First-principles data

PET-OMat-S (machine-learned potential) gives orthorhombic PbSnO$_3$ (space group Cmcm) a volume of 15 Å³ per atom. In experiments on PbSnO3 (Fd-3m), the volume is 15.39 Å³/atom (diffraction).
PET-OMat-S (machine-learned potential) gives vacancy-ordered double perovskite Rb$_2$TiCl$_6$(111) (11.8 Å thick film) a surface energy of 0.0 J/m².
DFT (PBEsol) gives monoclinic GeCSi$_6$ (space group Pm) (remark: doubtful: it includes the strain energy of another functional's geometry) an energy of mixing from GeSi3 and CSi3 in the P2/m structure of 22.09 meV/atom.
PBE+D3(BJ) predicts that P substituting for Te in In4TeSe2S (space group P3m1) (1 in 4) (remark: doubtful) has a net spin moment of the cell of 0.325 μB and a largest spin moment on one atom of 0.024 μB.